[PET-OMat-S (machine-learned potential)] monoclinic CoAuBi3 (space group P21/m) (remark: without LO-TO splitting): ω_max(Γ) = 203 1/cm
[rVV10] monoclinic TaB2F8 (space group C2/m) (remark: without LO-TO splitting): ω_max(Γ) = 1213 1/cm
[PET-OMat-S (machine-learned potential)] tetragonal CaRuSn (space group P4/nmm) (remark: without LO-TO splitting): ω_max(Γ) = 213 1/cm
[MACE-MPA-0+D3(BJ) (machine-learned potential)] tetragonal ordered In0.4Al0.6As (space group I-4m2), at 1 GPa (remark: without LO-TO splitting): ω_max(Γ) = 356 1/cm
[r2SCAN] tetragonal Be2CuAlTe4 (space group I-42m) (remark: without LO-TO splitting): ω_max(Γ) = 466 1/cm
[SevenNet-l3i5 (machine-learned potential)] tetragonal Mo2Si (space group I4/mcm) (remark: without LO-TO splitting): ω_max(Γ) = 427 1/cm
[r2SCAN] tetragonal ordered NaIn0.5Ga0.5S2 (space group I-42m) (remark: without LO-TO splitting): ω_max(Γ) = 343 1/cm
[PBEsol] tetragonal CuO (space group P42/mmc) (remark: without LO-TO splitting): ω_max(Γ) = 536 1/cm [measured: CuO (monoclinic tenorite, C2/c): highest zone-centre phonon 633.5 cm⁻¹ (powder, in situ Raman)]